1. NbNaS₂ [P6₃/mmc]: PBE0@PBE theoretical band gap 1.6 eV
2. Mg₆SSe₅ [R3]: r2SCAN meta-GGA theoretical band gap 3.4 eV
3. SnGe₃O₈ [Immm], -1.2% axial strain in the [010] direction: HSE06@PBE theoretical smallest valence-to-conduction band gap at the same k-point 3.086 eV
4. NbYO₄ [P-4m2], at p = 8 GPa: DFT (PBEsol) (remark: doubtful) electron band mass 0.58 m_e
5. hexagonal CuSe, ε_biax = -1.5% in the (0001) plane: DFT (PBE) lattice parameter a 3.972 Å, cell parameter along the c axis 17.67 Å, crystallographic density Dx 5.884 g/cc, average nearest-neighbor distance ⟨dNN⟩ 2.364 Å, distance from selenium to the closest atom in its first coordination shell 2.293 Å, longest Se–X distance (X = first-shell neighbor) 2.495 Å; vs experiment: unstrained CuSe (P63/mmc): a = 3.939, c = 17.25 Å (powder, X-ray diffraction); unstrained CuSe (klockmannite, P63/mmc): density 6.122 g/cm³ (298 K, X-ray density)
6. GaTe, isolated sheet: DFT (PBE) (remark: without LO-TO splitting) highest-frequency Γ mode without LO–TO splitting 276 cm-1
7. TiHfPb₂O₆ [Pmm2], ε_biax = +1% in the (001) plane: r2SCAN meta-GGA V/N 14 Å3/atom
8. In₇As₃PSb₃ [P1]: DFT (PBE) V/N 32 Å3/atom
9. B1 ZrC: DFT (PBEsol) V/N 13 Å3/atom; vs experiment: volume 12.98 Å³/atom (298 K, diffraction)
10. BaPbTi2O6 [Pm]: MACE-MPA-0 (machine-learned potential) E_f -2.8 eV atom⁻¹
11. GaInN₂ [P-4m2], ε_biax = -1% in the (001) plane: HSE06@PBE theoretical smallest valence-to-conduction band gap at the same k-point 1.160 eV; vs experiment: In0.5Ga0.5N (alloy, wurtzite, P63mc): band gap 1.75 eV (film, 295 K, optical absorption)
12. CdMgSiGeO₆ [R3]: HSE06@PBE theoretical smallest valence-to-conduction band gap at the same k-point 4.522 eV
13. In₂BSb₃ [P-3m1]: MACE-MPA-0 (machine-learned potential) (remark: without LO-TO splitting) highest-frequency Γ mode without LO–TO splitting 207 cm-1
14. Be₂MgAs₂ [P-3m1]: rSCAN C33 165.9 GPa, C44 33.79 GPa, polycrystalline Poisson's ratio ν (Hill average) 0.238, polycrystalline longitudinal sound velocity 6.135 km s⁻¹, isotropic aggregate VS 3.598 km s⁻¹, Debye temperature derived from elastic moduli 473.0 K
15. ScGe₂GaTe₅ [P3m1]: r2SCAN meta-GGA (remark: doubtful: it includes the strain energy of another functional's geometry) E_f -0.4 eV atom⁻¹
16. ZnVZr [P-62c]: DFT (PBE) magnetic moment per atom 0.0 μB per atom
17. β-CuBr [P63mc]: PBE+D3(BJ) total energy with respect to the P63/mmc structure -29.41 meV atom⁻¹
18. GaFe₃Mn₃Ge [P4mm], ε_biax = +1.5% in the (001) plane: DFT (PBE) out-of-plane strain ε⊥ for the (001) orientation -2.146 %
19. Si [C2/m], +0.8% biaxial strain in the (001) plane: PET-OMat-S (machine-learned potential) lowest q = 0 optical phonon frequency ν_opt (minus sign if imaginary) 108.2 cm-1
20. Hg₂PCl [R3m]: DFT-LDA theoretical band gap 0.0 eV
21. zinc blende GaP [F-43m]: GW (G0W0 from PBE) theoretical band gap 2.1 eV; vs experiment: band gap 2.26 eV (approximate)
22. SiGe [P3m1], ε_biax = -0.75% in the (0001) plane: Tersoff (force field) lowest q = 0 optical phonon frequency ν_opt (minus sign if imaginary) 101.7 cm-1
23. Ti₂ZrPb₃O₉ [P4mm]: DFT (PBE) harmonic average of the effective mass of holes over crystal directions 0.622 m_e, Voigt–Reuss–Hill shear modulus 31.50 GPa, Young's modulus (Voigt–Reuss–Hill average) 80.14 GPa, C11 174.2 GPa, C12 76.70 GPa
24. TiZr₅N₆ [Pmmm], ε_biax = -3% in the (001) plane: PET-OMat-S (machine-learned potential) V/N 11 Å3/atom
25. PbSnSe₂ [R-3m]: PET-MAD-S 1.6 (machine-learned potential) lowest q = 0 optical phonon frequency ν_opt (minus sign if imaginary) 20.93 cm-1
26. Cs4CdPb3Br12 [Im-3m], -1.2% biaxial strain in the (001) plane: HSE06@PBE theoretical band gap 2.1 eV
27. YCl [P6₃mc]: rev-vdW-DF2 V/N 26 Å3/atom
28. AlScO₃ [Pm-3m]: DFT (PBE) electron band mass 0.63 m_e
29. NiSi [Pmmn], ε_biax = +2.4% in the (001) plane: PET-OMAD-S (machine-learned potential) V/N 12 Å3/atom; vs experiment: unstrained NiSi (Pnma): volume 12.10 Å³/atom (diffraction)
30. HgSnSe₂ [Cm], ε_biax = +1% in the (001) plane: PBE+D3(BJ) longest Sn–X distance (X = first-shell neighbor) 2.756 Å, out-of-plane strain ε⊥ for the (001) orientation -2.304 %
31. PbSi₂C₃ [P3m1], at p = 1.5 GPa: HSE06@PBE theoretical smallest valence-to-conduction band gap at the same k-point 2.167 eV
32. MgCuLa₂ [P4/mmm]: DFT (PBE) electronic DOS in a window of about ±0.2 eV centered on the Fermi energy 1.161 states/eV per atom, average band velocity magnitude at EF 2.897 10⁵ m/s